* cubic ScN, [110]–[001] shear strain: +3.38%: DFT (PBEsol) electronic DOS in a window of about ±0.2 eV centered on the Fermi energy 0.032 states/eV per atom, energy difference ΔE with respect to the unstrained lattice 6.766 meV atom⁻¹, τ_shear 5.725 GPa
* HfZrTiN3 in P3m1, +2.4% uniaxial strain along [11-20], other dimensions held: AM05 electronic DOS in a window of about ±0.2 eV centered on the Fermi energy 0.347 states/eV per atom
* tetragonal WSi₂, -1.2% (001) biaxial strain: DFT (PBE) electronic DOS in a window of about ±0.2 eV centered on the Fermi energy 0.097 states/eV per atom, energy difference ΔE with respect to the unstrained lattice 6.395 meV atom⁻¹, mean biaxial stress (tension positive) -6.399 GPa
* Ni in I4/mmm, tetragonal, pressure: 4 GPa: WC electronic DOS in a window of about ±0.2 eV centered on the Fermi energy 1.318 states/eV per atom, average vF 3.397 10⁵ m/s, spin polarization near EF -59.09 %, highest spin magnetic moment among all atomic sites 0.601 μ_B; vs measured: Ni (Fm-3m) at ambient pressure: ordered moment 0.62 μB (for Ni, neutron scattering)
* C15 LuFe₂ in Fd3̄m, cubic, NM calculation: DFT (PBEsol) electronic DOS in a window of about ±0.2 eV centered on the Fermi energy 2.131 states/eV per atom
* InPbTe2 in P4/mmm: r2SCAN meta-GGA electronic DOS in a window of about ±0.2 eV centered on the Fermi energy 0.378 states/eV per atom, average vF 5.791 10⁵ m/s
* AcN in P63mc, +1.5% biaxial strain in the (0001) plane: DFT-LDA electronic DOS in a window of about ±0.2 eV centered on the Fermi energy 0.068 states/eV per atom
* Ag2Cu2Al in R3m, +1.6% biaxial strain in the (0001) plane, other dimensions held: r2SCAN meta-GGA electronic DOS in a window of about ±0.2 eV centered on the Fermi energy 0.289 states/eV per atom